- DyZrSn (I4/mmm): r2SCAN density 7.88 g/cm^3, E_hull (compound itself excluded from the hull) 29 meV/atom, electronic DOS g(E_F) 0.59 per eV per atom
- Y2Ge2O7 (P41212): r2SCAN ε_s 10.8
- Ta3O7F (Cmm2), (100) slab: r2SCAN ionization energy 7.43 eV
- Mg3Ge9B36C (R3m): r2SCAN modulus of rigidity 115 GPa, Young's modulus 277 GPa
- SrYScTe4 (P2/m): r2SCAN, Reuss's bound at 300 K bulk modulus (Reuss bound) at 300 K calculated with r²SCAN 32.0 GPa
- SrGa4O7 (C2/c): HSE06 calculated bandgap energy 4.35 eV
- CaZnGe2 (P-3m1): r2SCAN net spin moment 0.00 Bohr magnetons per atom
- Ca3AgSn3 (Imm2): r2SCAN net spin moment 0.00 Bohr magnetons per atom
- Fe4Ir (I4/m): r2SCAN+rVV10 density 11.20 g/cm^3, E_hull (compound itself excluded from the hull) 4 meV/atom, E_coh 5.59 eV/atom, electronic DOS g(E_F) 0.43 per eV per atom
- dimorphite (tetraarsenic trisulfide): HSE06 calculated bandgap energy 2.76 eV
- Sr2CaAlO4F (Fmmm): r2SCAN net spin moment 0.00 Bohr magnetons per atom
- 1:2 ordered perovskite barium magnesium tantalum oxide: r2SCANh calculated smallest valence-to-conduction band separation at the same k-point 4.91 eV, calculated electronic band gap E_g with SOC included 4.66 eV, density 7.66 g/cm^3, E_hull (compound itself excluded from the hull) -70 meV/atom [experiment: density 7.637 g/cm³ (hexagonal perovskite, ceramic, X-ray density)]
- Y2Ni4AlSi3 (P-4m2), (112) surface, no spin: PBEsol work function Φ 4.15 eV
- hexagonal delafossite silver iron oxide: Boltzmann equation in r2SCAN+U proportion of κ_lat due to intermode phonon tunnelling at 300 K (Boltzmann transport, r²SCAN+U) 0.88 %, r2SCAN+U average phonon linewidth-to-frequency ratio at 300 K 1.7 %
- Ni7Ir3 (C2/m): r2SCAN modulus of rigidity 107 GPa, Young's modulus 281 GPa
- 2H-niobium(IV) selenide (P63/mmc): r2SCAN principal plasma energy ratio ħω_p,mid/ħω_p,max 1, solar absorptance of a flat surface 68 %, daylight transmittance at a film thickness of 10 nm 53 %, −ε_1/ε_2 at 633 nm 0.00, reflectance R at λ = 633 nm 29 %, reflectance contrast between polarisations at 633 nm 6 points
- CoCu3Al4 (P4/mmm): r2SCAN net spin moment 0.00 Bohr magnetons per atom
- In2TeO6 (indium tellurate) (P321): HSE06 calculated smallest valence-to-conduction band separation at the same k-point 3.09 eV, calculated electronic band gap E_g with SOC included 3.09 eV
- Y3InSe6 (Cmc21): HSE06 calculated smallest valence-to-conduction band separation at the same k-point 2.49 eV
- KPtIn6 (P4/mmm): r2SCAN formation enthalpy -0.36 eV/atom
- Hg4Te2SeS (I-42m): r2SCAN+rVV10 (remark: only rough, in a semimetal) principal plasma energy ratio ħω_p,mid/ħω_p,max 1
- Sc2Fe3Si (P63/mmc), (10-12) slab: r2SCAN work function Φ 3.32 eV
- Cu2Co(AsO4)2 (P-1): r2SCAN+U bulk modulus 69 GPa
- ZrTeSe (P3m1): r2SCAN+rVV10 thermal-conductivity-weighted median phonon mean free path at 300 K from r2SCAN BTE calculations 53.6 nm, r2SCAN BTE 4ph share of heat-carrying phonon scattering at T = 300 K 5.4 %
- HfZrTi2Sb2 (I4mm): PBEsol formation enthalpy -0.63 eV/atom
- TaNbO4 (P21): HSE06 calculated smallest valence-to-conduction band separation at the same k-point 1.57 eV, density 8.03 g/cm^3, E_hull (compound itself excluded from the hull) 60 meV/atom
- ZnAl2Se2S2 (C2): strained cells' levels (r2SCAN, without spin-orbit coupling) deformation potential constant for holes 3.0 eV
- Cu2TeS2 (C2/m), (100) slab: r2SCAN+rVV10 work function Φ 5.58 eV
- orthorhombic perovskite cadmium metastannate: HSE06 calculated bandgap energy 2.57 eV [experiment: band gap 3.0 eV (powder)]
- Ag2(NO3)Cl (Pnma): HSE06 calculated smallest valence-to-conduction band separation at the same k-point 3.60 eV
- Nb3GaN (Cmcm), (001) slab: r2SCAN surface energy γ 2.37 J/m²
- KVO3 (potassium vanadium trioxide) (Pbcm): G₀W₀@r2SCAN calculated G0W0+SOC direct band gap 5.83 eV, calculated G0W0+SOC direct–fundamental gap difference 0.02 eV